Task: estimate the DFT (PBEsol) result for Ca₄GeS₅ (space group I4).
Answer: formation energy -1.8 eV per atom

In experiments on Fe2B (I4/mcm), the formation enthalpy is -66.89 kJ/mol (powder, 298 K).
Q: What does hybrid DFT (HSE06) give for iron hemiboride (space group C2/m)?
A: The formation energy is -0.1 eV per atom.

Task: estimate the SCAN result for Si₃Sb₄ (space group Fd3̄m).
Answer: formation energy 0.5 eV per atom

Q: What does DFT (r2SCAN) give for Mg2PbGeP2As2 (space group C2)?
A: The formation energy is -0.3 eV per atom.

Task: estimate the TM result for TiTe₂Se (space group P2₁/m) (remark: doubtful: it includes the strain energy of another functional's geometry).
Answer: formation energy -0.7 eV per atom

Q: What does PET-MAD-S 1.6+D3(BJ) (machine-learned potential) give for Sr₂LaAgF₈ (space group I4/mmm)?
A: The formation energy is -3.8 eV per atom.

In experiments on SiO2 (c II, P3121), the formation enthalpy is -910.7 kJ/mol (298.15 K, crystalline form stable below 848 K).
Q: What does DFT (PBEsol) give for silicon(IV) oxide (space group P6₃22)?
A: The formation energy is -2.8 eV per atom.

Q: What does DFT (PBEsol) give for Sr₂CdP₂ (space group P3m1)?
A: The formation energy is -0.8 eV per atom.

Task: estimate the DFT (PBEsol) result for LiBeSb (space group P6₃mc).
Answer: formation energy -0.3 eV per atom

Q: What does PET-OMat-S (machine-learned potential) give for IrCo2GeSi2 (space group P4mm)?
A: The formation energy is -0.3 eV per atom.

Task: estimate the r²SCAN+SOC result for In₂GaAsSb₂ (space group P4̄m2).
Answer: formation energy -0.3 eV per atom

Q: What does PBEsol+D3(BJ) give for BaRaCaTeO6 (space group F-43m)?
A: The formation energy is -2.6 eV per atom.

Task: estimate the SevenNet-l3i5 (machine-learned potential) result for Cu₂CdGeS₂Se₂ (space group Fmm2).
Answer: formation energy -0.4 eV per atom

Q: What does DFT (PBEsol) give for VMo3Ga2C2 (space group P3m1)?
A: The formation energy is -0.3 eV per atom.

Q: What does SevenNet-l3i5 (machine-learned potential) give for Cd₂Sn₂AsSb₃ (space group C2)?
A: The formation energy is -0.1 eV per atom.

Q: What does LAK give for Hf3SnC (space group Pm-3m)?
A: The formation energy is -0.4 eV per atom.

Task: estimate the BEEF-vdW result for TaMo₃Ni₂ (space group Fmm2).
Answer: formation energy 0.0 eV per atom

Task: estimate the TPSS result for Cd₄HgSTe₄ (space group R3m) (remark: doubtful: it includes the strain energy of another functional's geometry).
Answer: formation energy -0.4 eV per atom

Task: estimate the MACE-MPA-0 (machine-learned potential) result for Ti3Cu4Ge2 (space group P-62m).
Answer: formation energy -0.3 eV per atom

Task: estimate the SCAN result for MgPbSn₂Te₄ (space group P2/m).
Answer: formation energy -0.4 eV per atom

Task: estimate the hybrid DFT (HSE06) result for FrScTe2 (space group P63/mmc).
Answer: formation energy -1.4 eV per atom

Q: What does r²SCAN+SOC give for SrPd₂Au₄ (space group I4/mmm)?
A: The formation energy is -0.5 eV per atom.

Q: What does DFT (LDA) give for Al₄NAs₂Sb (space group I4̄) (remark: doubtful: it includes the strain energy of another functional's geometry)?
A: The formation energy is -0.5 eV per atom.

Task: estimate the hybrid DFT (HSE06) result for Sn₂P₂TeSe (space group Imm2).
Answer: formation energy 0.2 eV per atom